compound & space group & system & method & remark & result & experimental value \\
\hline
Ag$_2$ZnSiS$_2$Te$_2$ & C2, #5 & - & GGA-PBEsol & - & Debye temperature (elastic) 209.6 K & - \\
GaAlBP$_3$ & P3m1, #156 & at 4 GPa & HSE06 & - & calculated bandgap 1.6 eV & - \\
TiRu$_5$Si$_4$ & P4/mmm, #123 & - & PET-OMat-S (machine-learned potential) & - & formation energy -0.7 eV atom⁻¹ & - \\
In$_2$GaAsSb$_2$ & P3m1, #156 & (0001)-plane biaxial strain: +0.75% & SG4 & - & energy difference ΔE with respect to the unstrained lattice 0.956 meV atom⁻¹; average in-plane normal stress (+ tensile, − compressive) 0.712 GPa & - \\
Ti$_4$TaIr$_3$ & I4/mmm, #139 & - & LDA & - & N(E) within ~0.2 eV of E$_F$ 0.485 states/eV per atom & - \\
LiAuH$_2$ & R$\bar{3}$m, #166 & uniaxially strained by -2% along [11$\bar{2}$0] & LDA & - & volume per atom 10 Å^3/atom & - \\
TiNbMoIr & F$\bar{4}$3m, #216 & - & HSE06 & - & C$_{44}$ 95.34 GPa; Hill-averaged Poisson ratio 0.292; longitudinal wave velocity of the polycrystalline aggregate 5.986 km/s; polycrystalline transverse sound velocity 3.245 km/s; Debye temperature (elastic) 432.2 K & - \\
Bi2SO6 & Ccce & - & MACE-MPA-0 (machine-learned potential) & - & lowest optical-branch frequency at the BZ center (negative for an imaginary mode) 51.36 cm⁻¹ & - \\
Rb$_2$ThAu$_2$Te$_4$ & C2/m, #12 & - & GGA-PBEsol & - & Hill shear modulus 8.32 GPa; VRH-averaged elastic modulus E 21.61 GPa; Hill-averaged Poisson ratio 0.299; longitudinal wave velocity of the polycrystalline aggregate 2.035 km/s; polycrystalline transverse sound velocity 1.090 km/s; Debye temperature (elastic) 111.4 K & - \\
ordered Mg$_{0.8}$Zn$_{0.2}$Se & R3m, #160 & - & HSE06 & - & calculated smallest valence-to-conduction band gap at the same k-point 3.023 eV & - \\
ordered Mg$_{0.2}$Zn$_{0.8}$O & R$\bar{3}$m, #166 & - & r²SCAN & doubtful & hole effective mass m$_h$* harmonically averaged over directions 1.110 m₀ & - \\
V$_3$Ta$_2$MoC$_6$ & P4mm, #99 & - & SevenNet-0 (machine-learned potential) & - & volume per atom 10 Å^3/atom & - \\
YAgSSe & Cmm2 & - & r2SCAN+D3(BJ)-ATM & - & formation energy -1.5 eV atom⁻¹ & - \\
Al$_3$PAsSb & Cm, #8 & - & PET-OMat-S (machine-learned potential) & - & volume per atom 25 Å^3/atom & - \\
β-ZrSi & Cmcm & - & r2SCAN-L & - & formation energy -0.9 eV atom⁻¹ & ZrSi (phase not stated): formation enthalpy = -155 kJ/mol (298 K) \\
orthorhombic InS & - & - & GLLB-SC & - & calculated bandgap 1.6 eV & band gap = 2.11 eV (orthorhombic, single crystal, 10 K, optical absorption) \\
BaHfP$_2$ & R$\bar{3}$m, #166 & - & GGA-PBEsol & - & volume per atom 23 Å^3/atom & - \\
Sr$_2$AuCu & Fm$\bar{3}$m, #225 & - & HSE06 & - & N(E) within ~0.2 eV of E$_F$ 0.726 states/eV per atom; mean magnitude of the group velocity on the Fermi surface 6.207 10⁵ m/s; Hill shear modulus 15.52 GPa; VRH-averaged elastic modulus E 39.86 GPa; C$_{11}$ 53.59 GPa; C$_{12}$ 19.40 GPa & - \\
HRhS$_2$ & Pmn2$_1$, #31 & - & PET-OMAD-S+D3(BJ) (machine-learned potential) & - & Hill shear modulus 32.19 GPa; VRH-averaged elastic modulus E 80.92 GPa; Hill-averaged Poisson ratio 0.257 & - \\
NaLiTa$_2$S$_4$ & P$\bar{3}$m1, #164 & - & PET-OMAD-S (machine-learned potential) & - & compression modulus 81 GPa & - \\
ordered Al$_{0.25}$Ga$_{0.75}$Se & C2, #5 & - & HSE06 & - & formation energy -0.6 eV atom⁻¹ & - \\
MgZn2Al3 & Cmmm & - & r²SCAN & - & Debye temperature (elastic) 393.5 K & - \\
TaGa$_2$Al$_3$ & P$\bar{4}$m2, #115 & - & SevenNet-0 (machine-learned potential) & without LO-TO splitting & ω$_{max}$(Γ) 304 cm⁻¹ & - \\
Bi$_2$Te$_2$SeS & P$\bar{1}$, #2 & with the lattice vectors of Sb$_2$Te$_2$SeS & GGA-PBEsol & - & lowest optical-branch frequency at the BZ center (negative for an imaginary mode) 29.27 cm⁻¹ & - \\
LuCo4Au & F-43m & - & HSE06 & - & volume per atom 15 Å^3/atom & - \\
Sr$_3$Ti$_2$SnO$_9$ & P$\bar{3}$m1, #164 & - & AK13 & - & average high-frequency dielectric constant 4.788; directionally averaged long-wavelength refractive index 2.188; Δn (n$_e$ − n$_o$) -0.023 & - \\
Ta$_2$Mo & P$\bar{3}$m1, #164 & - & r²SCAN & - & volume per atom 17 Å^3/atom & - \\
SnTaNbSO5 & Cm & - & r²SCAN & - & calculated bandgap 2.2 eV & - \\
Sr2PdAl3 & P-6m2 & - & GGA-PBEsol & - & Debye temperature (elastic) 270.3 K & - \\
SrAl$_2$SiSn & P3m1, #156 & - & LDA & - & volume per atom 24 Å^3/atom & - \\
Na$_2$SrSnBr$_6$ & R3, #146 & - & r²SCAN & - & lowest optical-branch frequency at the BZ center (negative for an imaginary mode) 45.61 cm⁻¹; average high-frequency dielectric constant 3.351; directionally averaged long-wavelength refractive index 1.831; Δn (n$_e$ − n$_o$) -0.007 & - \\
CoIn & Pm$\bar{3}$m, #221 & - & WC & - & net spin moment 0.2 Bohr magnetons per atom & - \\